Formula & Space group & Functional & Remark & Calculated VBM–CBM gap [eV] & measured \\
\hline
GeHfTa & I4/mmm, No. 139 & r2SCAN+rVV10 & - & 0.00 & - \\
Pb2SnO4 & P42/mbc & G0W0 with spin-orbit coupling & - & 3.66 & - \\
silicon diselenide (SiSe2) & P-3m1, No. 164 & HSE06 & - & 0.98 & SiSe2 (phase not stated): band gap 2.4 eV \\
InPd & Pm-3m, No. 221 & PBEsol & - & 0.00 & band gap 0 eV (B2, a metal, no gap) \\
BeHgTe2 & I-42d, No. 122 & evGW0 & - & 2.09 & - \\
Al24Ca16Cr3O64S & I-4, No. 82 & HSE06 & - & 4.24 & - \\
Bi2S5Sr2 & P-3m1, No. 164 & G0W0 with spin-orbit coupling & - & 1.33 & - \\
Pr3AlN & Pm-3m & r2SCAN & 4f levels left out & 0.00 & - \\
LiMgSe3Tl & Cm, No. 8 & G0W0 with spin-orbit coupling & - & 2.31 & - \\
Al24CoGa7N32 & Cm, No. 8 & r2SCAN & - & 0.83 & - \\
Bi4GeSe7 & P-3m1, No. 164 & G0W0 with spin-orbit coupling & - & 0.33 & - \\
rhombohedral Bi2Te3 & R-3m & HSE06 with spin-orbit coupling & - & 0.09 & band gap 0.15 eV (rhombohedral tetradymite, spectroscopy) \\
NaAsTeO6 & P-31c & HSE06 & - & 4.76 & - \\
Ba2Nb4O18Ti3 & P21/c, No. 14 & an optimally tuned hybrid with spin-orbit coupling & - & 4.71 & - \\
NdCrO4 & I41/amd & HSE06 & 4f levels left out & 2.26 & - \\
GeIn2Te & I-42d, No. 122 & evGW0 & - & 0.48 & - \\